* pyrite-type NiS2 (Pa-3): GGA-PBEsol a-axis lattice constant 5.518 Å; vs observed: a = 5.69 Å (pyrite, single crystal)
* TaNb2W3C5 (Cm, No. 8): GGA-PBEsol formation enthalpy -0.33 eV per atom
* (0001)-oriented hcp nickel surface, 10.2 Å thick film: SevenNet-0 (machine-learned potential) specific surface energy 1.68 J/m^2; vs observed: Ni (Fm-3m): mean surface energy = 2.28 J/m² (solid-vapor surface)
* β-silicon nitride: HSE06@PBE calculated smallest direct gap 5.952 eV; vs observed: Si3N4 (cubic spinel, Fd-3m): band gap = 4.8 eV (powder, soft X-ray absorption and emission spectroscopy)
* LiCa2Mg2B3N6 (Fmmm, No. 69): PET-OMat-S (machine-learned potential) V/N 11.5 Å³/atom
* (001)-oriented CoCu2 surface (I4/mmm, No. 139), 11.0 Å thick film: GGA-PBE density of states within about 0.2 eV of the Fermi energy 0.885 states/eV per atom, spin polarization around the Fermi energy -61.22 %, largest local magnetic moment (spin contribution) 1.635 Bohr magnetons
* Ba3Sc2O6 (I4/mmm), (101) surface, 12.1 Å film: r²SCAN+rVV10 calculated energy gap 2.83 eV
* (10-10)-oriented B4 magnesium oxide surface, 8.6 Å thick film: HSE06@PBE calculated energy gap 4.38 eV; vs observed: bulk MgO (phase not stated): band gap = 7.8 eV (bulk value, approximate)